Simulation summary

Task: estimate the r2SCAN result for ordered K0.8Na0.2Cl (#166).
Answer: calculated direct band gap 5.617 eV

Experiment gives CdS (sphalerite, F-43m) a band gap of 2.42 eV (298 K).
Q: What does HSE06@PBE give for cadmium sulfide (CdS) (#186)?
A: The calculated direct band gap is 1.940 eV.

Q: What does PBEsol give for gallium aluminum phosphide (Ga5AlP6) (#156) (sheared by +4.5% between the [0001] and [1-100] axes)?
A: The calculated direct band gap is 1.546 eV.

Q: What does TASK give for AlVO4 (I-4m2) (+1% biaxial strain in the (100) plane)?
A: The calculated direct band gap is 1.144 eV.

Q: What does r²SCANh give for ordered Ge0.5Si0.5O2 (#69)?
A: The calculated direct band gap is 5.312 eV.

Measurements on unstrained SiO2 (P42/mnm) find an optical gap of 8.75 eV (single crystal, 290 K, optical absorption threshold).
Q: What does HSE06@PBE give for α-quartz SiO2 (P3221) (-2% biaxial strain in the (0001) plane)?
A: The calculated direct band gap is 7.918 eV.

Q: What does HSEsol give for La2ScAlO6 (P4/mmm) (at 6 GPa)?
A: The calculated direct band gap is 4.290 eV.

Task: estimate the GFN1-xTB (tight binding) result for B6N5P (R3) (-1.2% biaxial strain in the (0001) plane).
Answer: calculated direct band gap 6.541 eV

Q: What does HSE06@PBE give for Na2CO3 (C2/m) (+2.4% biaxial strain in the (100) plane)?
A: The calculated direct band gap is 5.559 eV.

Q: What does PBE give for PbTiO2S (P4mm) (at 10 GPa)?
A: The calculated direct band gap is 1.225 eV.

Q: What does GW (G₀W₀@LDA) give for Na3ClI2 (#164) (ε_biax = +3% in the (0001) plane)?
A: The calculated direct band gap is 5.327 eV.

Task: estimate the HSE06@PBE result for Sr3MgPtO6 (R-3c).
Answer: calculated direct band gap 4.297 eV